Computed values

HP3-SiS$_{2}$
functional: PBE+D3(BJ)
incompressibility: 31 GPa

GaTaSe4 (P2/m)
functional: r2SCAN meta-GGA
electronic density of states near the Fermi level (within about 0.2 eV): 0.227 states/eV per atom

Zn$_{4}$S$_{3}$Te (Cm), -1% (001) biaxial strain
functional: r2SCAN meta-GGA
mean atomic volume: 21 A^3/atom

Sc$_{2}$GaN$_{3}$ (P3m1), P3m1-ordered, unlike-pair fraction 17%
functional: GGA-PBE
heat of formation: -1.2 eV atom⁻¹

K2SeBr6 (Fm-3m), +1% biaxial strain in the (001) plane, other dimensions held
functional: PBE0@PBE
theoretical minimum vertical band gap: 3.723 eV

CdZnSn$_{2}$O$_{6}$ (R3)
functional: GGA-PBEsol
average electron effective mass: 0.17 mₑ

Cs$_{2}$SnI$_{6}$ (Fm$\bar{3}$m)
functional: GGA-PBEsol
incompressibility: 11 GPa

Li$_{3}$TaO$_{4}$ (Pmn2$_{1}$)
functional: PET-OMat-S (machine-learned potential)
mean atomic volume: 12 A^3/atom
measured: Li3TaO4 (C2/c): volume 9.43 Å³/atom (293 K, diffraction)